1. Mg2CdHgSe4 (I-42m): PET-OMat-S (machine-learned potential) V/N 28.6 Å³ per atom
2. rhenium palladium platinum oxide RePd2PtO6 (Cmmm): hybrid DFT (HSE06) (remark: doubtful: it relaxed to a cell whose proportions differ from the given one's by over 8%) compression modulus 210 GPa
3. Ga7As2Sb5 (R3m): PET-OMAD-S+D3(BJ) (machine-learned potential) V/N 25.9 Å³ per atom
4. Au2Al2SeS3 (P1): DFT (r2SCAN) V/N 19.7 Å³ per atom
5. magnesium telluride MgTe2 (Pnnm): r2SCAN+D3(BJ)-ATM V/N 30.0 Å³ per atom; vs experiment: MgTe2 (Pa-3): volume 28.89 Å³/atom (diffraction)
6. RbMg4PAs2 (P4/mmm): PET-MAD-S 1.6+D3(BJ) (machine-learned potential) lowest zone-center optical phonon frequency (negative if imaginary) 50.76 1/cm, average κ_L at room temperature 2.744 W/(m K), lattice thermal conductivity κ_⊥ (normal to c) at room temperature 3.607 W/(m K), c-axis phonon thermal conductivity κ_ph at room temperature 1.017 W/(m K), mean κ_lat of the monoisotopic crystal at room temperature 2.809 W/(m K)
7. hafnium molybdenum germanide HfMoGe (Pnma), +4.5% (100) biaxial strain, out-of-plane dimension fixed: SevenNet-l3i5 (machine-learned potential) lowest zone-center optical phonon frequency (negative if imaginary) 60.63 1/cm
8. Ga5As4Sb (I-4m2), same cell size and shape as In5As4Sb: DFT (r2SCAN) mean nearest-neighbor separation 2.673 Å, mean distance between the gallium site and the 4 closest atoms 2.685 Å
9. titanium vanadium silicide Ti2VSi2 (P4/mbm): WC average DOS within approximately ±0.2 eV of the Fermi level 0.554 states/eV per atom
10. intermetallic Sc3CoNi2 (P4/mmm): BLYP average DOS within approximately ±0.2 eV of the Fermi level 0.635 states/eV per atom, spin polarization around the Fermi energy 3.95 %, maximum spin magnetic moment on a single atom 0.584 μB
11. Hf3ZrN3 (R3m): r2SCAN+D3(BJ)-ATM V/N 13.3 Å³ per atom
12. intermetallic Sc3CoIn2 (P4/mmm), (110)-plane biaxial strain: +1.2%: BEEF-vdW (remark: doubtful) spin polarization around the Fermi energy -6.22 %
13. alpha-As2Te3, (001)-plane biaxial strain: +2%: SCAN+rVV10 total energy per atom referenced to zero strain 3.849 meV atom⁻¹, average in-plane stress (tensile positive) 1.071 GPa
14. PbSi4O9 (C2): HSE06+BSE binding energy E_b of the lowest-energy direct exciton 0.857 eV, real part of the complex refractive index at 589 nm with excitonic effects 1.881
15. manganese indium carbide Mn2InC2 (Cmmm): DFT (r2SCAN) (remark: not the ground state) theoretical bandgap energy 0.00 eV
16. Sr3Ga2SnSi (Imm2): hybrid DFT (HSE06) lowest zone-center optical phonon frequency (negative if imaginary) 58.04 1/cm
17. intermetallic LaYCo (Immm), [100] axis strained uniaxially by +1.6%: r2SCAN+rVV10 V/N 25.7 Å³ per atom
18. Mg3ZnO4 (C2/m): DFT (r2SCAN) V/N 9.4 Å³ per atom
19. magnesium fluoride MgF2 (Pbcn): DFT (PBEsol) theoretical minimum direct band gap 7.116 eV; vs experiment: MgF2 (P42/mnm): band gap 12.4 eV (reflectance)
20. TaPt (P4/nmm), +1.5% biaxial strain in the (100) plane: DFT (r2SCAN) c 6.059 Å, crystallographic density D_x 18.50 g cm⁻³, mean nearest-neighbor separation 2.693 Å, shortest center-to-vertex distance in the Ta coordination polyhedron 2.693 Å, d_max from Ta to its first coordination shell 3.396 Å, relative change in the (100) interplanar spacing -1.947 %
21. tantalum molybdenum indium carbide TaMoInC (P-3m1): DFT (PBEsol) compression modulus 185 GPa
22. TiPt3 (I4/mmm): DFT (LDA) formation energy -0.84 eV per atom
23. intermetallic CdAg2Zn (C2/m): r2SCAN+SOC average DOS within approximately ±0.4 eV of the Fermi level 0.243 states/eV per atom
24. intermetallic TiIr2Cu (I4/mmm): DFT (r2SCAN) crystallographic density D_x 14.88 g cm⁻³, mean nearest-neighbor separation 2.656 Å, length of lattice vector a 3.944 Å, c 7.116 Å, mean distance between the titanium site and the 12 closest atoms 2.700 Å